Task: estimate the HSE06 hybrid DFT result for trigonal CaAl₂S₄ [P3̄m1, no. 164].
Answer: calculated smallest direct gap 2.69 eV
Experimentally, CaAl2S4 (Fddd) has a band gap of 4.83 eV (single crystal, 13 K, optical absorption).